First-principles data

r²SCAN disordered spins gives Mn2Co2N (P4/mmm) (transition: Curie) a mean-field estimate of the Curie point from a disordered-spin calculation of 1242 K.
GGA-PBE predicts that antimony sulfoiodide (Pnma) has an enthalpy of formation of -0.32 eV atom⁻¹. Experimentally, SbSI (phase not stated) has a formation enthalpy of -25.4 kcal/mol, or -0.367 eV/atom (vapour pressure measurement).
GGA-PBE predicts that IrCoTmB2 (Fdd2) (remark: 4f moments left out) has a net magnetic moment μ of 0.00 μB/atom.
r²SCANh gives alpha-NaFeO2 (R-3m) a mean atomic volume of 10.5 Å³/atom. Experiment gives NaFeO2 (Pna21) a volume of 13.60 Å³/atom (diffraction).